Simulation summary

r2SCAN predicts that a Pd dopant on a Rh site (next to 8 In and 6 Rh) in tetragonal AuIn4Rh5 (P4/mmm) (site fraction 1/20) has a density of states N(E) averaged over approximately E_F ± 0.4 eV of 0.503 states/eV per atom.
PET-MAD-S 1.6 (machine-learned potential) gives orthorhombic S4SbSc8Ta (Amm2) an E_form of -1.33 eV per atom.
r2SCAN predicts that a Te dopant on a Cl site (site 3 of 4) in triclinic Cl4Sr (P-1) (site fraction 1/24) has a substitution energy E_sub of 0.54 eV.
HISS gives the (10-10) face of hexagonal Ga3In2NiY3 (P-62m) (t_film = 12.3 Å) a work function Φ of 3.62 eV.
PBEsol gives the (010) surface of PdAg4Sn (C2/m) (4.3 Å film) a γ_surf of 1.02 J m-2.
PET-OMat-S (machine-learned potential) gives orthorhombic Al3Co2Ni (Cmmm) an incompressibility of 166 GPa.
PET-OMat-S (machine-learned potential) predicts that BaAs3 (C2/m) has an incompressibility of 34 GPa.
r2SCAN+rVV10 predicts that a sheet of SnGeSSe (P21/m) (1 layer) has a cleavage energy of 0.45 J m-2.
HSE06 gives the (001) face of orthorhombic InN3Sc2 (Cmcm) (t_film = 6.8 Å) a conduction band minimum below the vacuum level of 2.11 eV.
r2SCAN gives the neutral O interstitial in cubic Ir3W (Pm-3m) (supercell of 32 atoms, under tungsten-rich conditions) an E_f of 2.37 eV.
HSE06 gives the neutral Y vacancy (6-fold site) in hexagonal N3Y4Zn (P6_3/mmc) (48-site supercell) a density of states N(E) averaged over approximately E_F ± 0.4 eV of 0.314 states/eV per atom.
LDA predicts that a Ti dopant on a Zr site in trigonal I6RuZr (P31m) (site fraction 1/6) (remark: doubtful: it includes the strain energy of another functional's geometry) has a substitution energy E_sub of 0.73 eV.
MS-PBEl predicts that neutral vanadium on the Ga site (site 1 of 2) in orthorhombic Ga3SnV12 (Pmmm) (32-site supercell) has a density of states N(E) averaged over approximately E_F ± 0.4 eV of 1.229 states/eV per atom.
HISS predicts that the (100) face of monoclinic As2Au4Ba (C2/m) (t_film = 12.0 Å) has a work function Φ of 4.01 eV.
PBEsol gives a Si dopant on an Al site (next to 1 As, 1 Ga and 2 P) in triclinic Al3As3Ga5P5 (P1) (site fraction 1/6) a substitution energy E_sub of 0.94 eV.
r2SCAN gives the (11-20) face of rhombohedral Ge4Pd3 (R-3m) (t_film = 9.8 Å) a nearest-neighbor distance averaged over all atoms of 2.483 Å, a film thickness measured between the outermost atomic centers of 8.121 Å and a shortest interatomic distance d_min of 2.427 Å.
MACE-MPA-0 (machine-learned potential) gives Y5Ge4 (C2/m) a V/N of 24.0 Å³ per atom. In experiments on Y5Ge4 (Pnma), the volume is 24.04 Å³/atom (298 K, diffraction).
r2SCAN0 predicts that a Ti dopant on an Al site in tetragonal cuprous tetrachloroaluminate (I-4) (site fraction 1/5) (remark: doubtful) has a calculated largest eigenvalue gap in the neighborhood of the Fermi level of 3.664 eV. Experiment gives undoped CuAlCl4 (P-42c) an optical gap of 4.3 eV (powder, diffuse reflectance edge).
r2SCAN gives the (10-10) face of trigonal Al7Zn2 (P-31m) (t_film = 8.5 Å) a γ_surf of 0.94 J m-2.
BEEF-vdW predicts that Zr2RhCo (Cmcm) has a V/N of 17.5 Å³ per atom.
r2SCAN predicts that the (100) face of tetragonal InPdZr6 (I4/mmm) (t_film = 6.6 Å) has a work function Φ of 3.82 eV.
HISS predicts that monoclinic Nb3RuTa (Cm) (remark: doubtful: it includes the strain energy of another functional's geometry) has an enthalpy of mixing ΔH_mix from the R-3m end members Nb4Ru and Ta4Ru of 22.60 meV per atom.
r2SCAN+SOC predicts that Ta substituting for Sn in CoSn2 (I4/mcm) (1 in 16) has a substitution energy E_sub of 0.14 eV.
r2SCAN predicts that a neutral Ge-on-C antisite (site 7 of 7) in Sn2Si6C7Ge (R3m) (48-atom cell) has a density of states N(E) averaged over approximately E_F ± 0.4 eV of 0.091 states/eV per atom.